| crystal | space group | system | theory | volume [Å³/atom] | lab value |
|---|---|---|---|---|---|
| B$_5$AlN$_6$ | R3 | - | LDA | 6.5 | - |
| Zr$_2$N$_2$O | P2$_1$/m | (001) plane strained biaxially by -3% | PBE | 12.5 | - |
| indium gallium oxide InGa$_3$O$_6$ | R3 | (0001) plane strained biaxially by -1.5% | CHGNet 0.3.0 (machine-learned potential) | 10.6 | - |
| W6Cr7 | R-3m | - | PET-OMat-S (machine-learned potential) | 13.8 | - |
| CaFe2O4-type CaCo$_2$O$_4$ | - | uniaxial strain ε = -0.5% along [100] | PBEsol | 9.1 | - |
| zinc-blende ZnTe | - | at a pressure of 3 GPa | PBEsol | 26.5 | ZnTe (F-43m) at ambient pressure: volume = 28.08 Å³/atom (diffraction) |
| Cd$_2$SO | P4/mmm | (110) plane strained biaxially by -1% | PBEsol | 16.2 | - |
| Hf3Au4 | R-3 | - | r2SCAN | 19.1 | - |
| AlBN$_2$ | P$\bar{4}$m2 | (110) plane strained biaxially by -1% | MACE-MPA-0 (machine-learned potential) | 8.1 | - |
| Pt-Au-Ag compound Pt$_2$AuAg | P2/m | (001) plane strained biaxially by -0.75% | EAM (force field) | 15.5 | - |
| MgSiN2 | R3m | -3% biaxial strain in the (0001) plane | rSCAN | 10.2 | - |
| Ru-Ni-Al compound RuNiAl$_2$ | P4mm | uniaxial strain ε = +1% along [001] | TPSS | 12.7 | - |